Calculated properties

CsCl-type AgLi
functional: r2SCAN
mean atomic volume: 15.5 Å^3/atom
expt.: volume 15.90 Å³/atom (diffraction)

Hf5N5O2 (space group C2/m), -0.5% uniaxial strain along [010]
functional: PBEsol
mean atomic volume: 11.3 Å^3/atom

GeC (space group P6_3/mmc, #194)
functional: LDA
mean atomic volume: 15.5 Å^3/atom

SnSiO4 (space group Cmmm, #65), (001) biaxial strain, ε = +1%
functional: rigid-ion Morse (force field)
mean atomic volume: 10.2 Å^3/atom

Ag3CuPd2Sn2 (space group Pm)
functional: vdW-DF-cx
mean density of states in a window of roughly ±0.2 eV centred on E_F: 0.354 states/eV per atom

1T-PtSe2, +1.2% uniaxial strain parallel to [1-100]
functional: r²SCAN+D3(BJ)-ATM
remark: doubtful: it relaxed to a cell whose proportions differ from the given one's by over 8%
mean density of states in a window of roughly ±0.2 eV centred on E_F: 0.093 states/eV per atom
ΔE vs. the undeformed cell: 1.244 meV per atom
applied uniaxial stress (σ > 0 for tension): 1.477 GPa

CdMgS2 (space group P3m1, #156)
functional: PET-OMat-S (machine-learned potential)
remark: without LO-TO splitting
maximum zone-center phonon frequency (no LO-TO splitting): 316 1/cm

PtFe2Ru (space group P4/mmm, #123)
functional: PBEsol
ΔH_f: -0.01 eV per atom

Sc5Y2N7 (space group C2/m)
functional: r²SCAN+rVV10
directional harmonic mean hole mass ⟨1/m_h*⟩⁻¹: 0.355 m0

CdLiF3 (space group Pm-3m, #221)
functional: PET-MAD-S 1.6 (machine-learned potential)
ΔH_f: -2.34 eV per atom

MoWN2 (space group P-6m2, #187), (0001) biaxial strain, ε = -1%
functional: PET-MAD-S 1.6 (machine-learned potential)
remark: without LO-TO splitting
maximum zone-center phonon frequency (no LO-TO splitting): 481 1/cm

AlMg3 (space group Pm-3m, #221)
functional: CHGNet 0.3.0 (machine-learned potential)
arithmetic mean of the Voigt and Reuss shear moduli: 10.02 GPa
aggregate Young's modulus Y (VRH): 27.91 GPa
elastic stiffness c11: 53.37 GPa
elastic stiffness c12: 38.21 GPa
elastic stiffness c44: 12.08 GPa
Poisson's ratio (Hill): 0.393

AlGa4PAs4 (space group R3m, #160), (0001) biaxial strain, ε = +1%
functional: PBEsol
calculated electronic band gap: 0.66 eV

Au2BrI (space group R3m)
functional: B3LYP
calculated smallest valence-to-conduction band gap at the same k-point: 0.743 eV

Nb3TaC3 (space group R3m, #160), (0001) biaxial strain, ε = +0.5%
functional: PBEsol
mean density of states in a window of roughly ±0.2 eV centred on E_F: 0.367 states/eV per atom

vacancy-ordered double perovskite HfCs2I6
functional: r2SCAN
mean atomic volume: 45.7 Å^3/atom
expt.: volume 43.46 Å³/atom (diffraction)

PtTiSi4 (space group Amm2, #38)
functional: r2SCAN
mean density of states in a window of roughly ±0.2 eV centred on E_F: 0.468 states/eV per atom

Zn4Mn3Fe (space group P4/mmm, #123), (001) biaxial strain, ε = +3%
functional: PBEsol
out-of-plane strain ε_⊥ for the (001) orientation: -4.257 %

TiCa3CAs2 (space group P-6m2, #187), under 1 GPa
functional: PBE
remark: not the ground state
net spin moment: 0.17 μ_B/atom

ZrN (space group Fm-3m, #225), under 9 GPa
functional: PBE
electronic DOS g(E_F): 0.324 states/eV per atom
average band velocity magnitude at E_F: 10.43 10⁵ m/s

hcp Li (space group P63/mmc)
functional: PBEsol
remark: doubtful
transverse elastic wave velocity in the polycrystal: 2.872 km/s
Debye temperature from elastic wave velocities: 353.4 K
expt.: Debye temperature 355 K (hcp, calorimetric, low-temperature limit); Li (β (bcc, A2), Im-3m): transverse speed of sound 2820 m/s

BiFePb2O6 (space group P4/mmm, #123)
functional: PET-OMat-S (machine-learned potential)
remark: without LO-TO splitting
maximum zone-center phonon frequency (no LO-TO splitting): 670 1/cm

Mo4GaSe8 (space group F-43m), +1.2% biaxial strain in the (110) plane
functional: PBEsol
net spin moment: 0.07 μ_B/atom

NbHf4N5 (space group I4/mmm, #139)
functional: PBEsol
mean density of states in a window of roughly ±0.2 eV centred on E_F: 0.328 states/eV per atom

Ti2ScKO6 (space group Fm-3m, #225)
functional: LDA
bulk modulus K: 210 GPa

B20 CoSi (space group P2_13, #198)
functional: B3LYP
calculated electronic band gap: 0.61 eV

GeSb2STe3, nanosheet, uniaxial ΔL/L_0 = -3% along the in-plane direction orthogonal to a shortest lattice vector
functional: PBE
remark: doubtful
ionization potential (IP): 4.83 eV

kesterite SnNiCu2S4, (001) biaxial strain, ε = -1.5%
functional: PBEsol
mean density of states in a window of roughly ±0.2 eV centred on E_F: 0.705 states/eV per atom
spin polarization near E_F: -5.47 %
maximum spin magnetic moment on a single atom: 0.152 μ_B
ΔE vs. the undeformed cell: 1.877 meV per atom
half-trace of the in-plane stress tensor (compression negative): -1.051 GPa

SnMgSe2 (space group P4mm, #99)
functional: rev-vdW-DF2
ΔH_f: -0.60 eV per atom

Rb3CsSe6 (space group Cm, #8)
functional: PBEsol
lattice parameter a: 11.03 angstrom
unit-cell parameter b: 7.696 angstrom
c: 7.810 angstrom
crystallographic density D_x: 4.324 g/cm3
avg. NN distance r_NN: 2.818 angstrom
conventional unit cell angle β: 90.71 degrees

PdCo5 (space group R32, #155), -3% axial strain along [1-100] at fixed cross-section
functional: BLYP
mean density of states in a window of roughly ±0.2 eV centred on E_F: 0.867 states/eV per atom
spin polarization near E_F: -67.93 %
maximum spin magnetic moment on a single atom: 1.649 μ_B

Mn4Se3Te, sheet, +1.5% uniaxial strain along a shortest lattice vector, other dimensions held
functional: SevenNet-0 (machine-learned potential)
ΔE vs. the undeformed cell: 0.880 meV per atom
uniaxial membrane stress (negative in compression): 0.568 N/m